Calculated properties

- SrGa₄ (I4/mmm): DFT-PBEsol volume 20.9 A^3/atom; vs experiment: volume = 21.22 Å³/atom (120 K, diffraction)
- zinc-blende CdTe (F-43m), (110) surface, 4.7 Å film: DFT-PBE ionization energy 5.42 eV; vs experiment: ionisation energy = 5.79 eV (single crystal, (110) face, 1x1 surface)